Calculated properties

Formula, Symmetry, Case, measured, Theory, Remark, Result
ThCoAu, P63/mmc, -, -, r2SCAN, -, energy of formation -0.29 eV/atom
Ti5TaAl2C4, "P3m1, #156", "substitutional Zn impurity at the Al site (next to 6 Al, 3 Ta and 3 Ti), with 25% zinc", -, PBEsol, -, density of states within about 0.4 eV of the Fermi level 0.349 states/eV per atom
YInN2, Imm2, "Cd substituting for Y (site 3 of 4), 1 in 8", -, HSEsol, doubtful, net spin moment of the cell 1 μB
B3NP2(100), "Imm2, #44", 7.5 Å thin film, -, SCAN, -, calculated smallest direct gap 1.499 eV
ordered Ta0.75Nb0.25, "Fm-3m, #225", "substitutional Li impurity at the Ta site (next to 4 Nb and 4 Ta), 1 of 24 replaced", -, optB88-vdW, doubtful: it includes the strain energy of another functional's geometry, substitution energy 1.36 eV
TiW3, Cmmm, -, -, PBEsol, -, density of states within about 0.2 eV of the Fermi level 0.763 states/eV per atom
rutile GeO2, -, -, volume 9.22 Å³/atom (diffraction), PBEsol, -, volume 9.4 Å³/atom
CuAu-ordered Al0.5Ga0.5N, -, -, -, revPBE, -, volume 11.6 Å³/atom
Ca2Pb3Sn2Sb, P-4m2, -, -, PET-OMat-S (machine-learned potential), -, shear modulus (Hill average) 13.12 GPa; Young's modulus (Hill average) 35.35 GPa; elastic constant C11 52.14 GPa; elastic constant C12 33.62 GPa; elastic constant C13 32.15 GPa; elastic constant C33 47.22 GPa
Mn3Sn(0001), "P63/mmc, #194", 8.6 Å thin film, -, PBE, -, mean distance to the nearest neighbour 2.562 Å; distance between the film's outermost nuclei 7.058 Å; shortest distance between two atoms 2.455 Å
ordered AlP0.5Sb0.5, "P3m1, #156", -, -, r2SCAN, -, volume 24.7 Å³/atom
VNiSi(110), "F-43m, #216", 5.7 Å thin film, -, PBE, -, net moment 0.12 μB/atom
B4 ZnO, -, -, "formation enthalpy -348.3 kJ/mol (zincite, 298 K)", vdW-DF-cx, doubtful: it includes the strain energy of another functional's geometry, energy of formation -1.53 eV/atom
zinc-blende MgSe(110), -, 8.4 Å thin film, -, HSE06@PBE, -, ionization energy 6.95 eV
PtSeTe, P3m1, "sheet, 1 layer", -, PET-MAD-S 1.6 (machine-learned potential), doubtful: it includes the strain energy of another functional's geometry, energy of formation -0.39 eV/atom
Zn2SSe, R3m, "(11-20) surface, 7.9 Å film", -, LDA, -, electron affinity 3.56 eV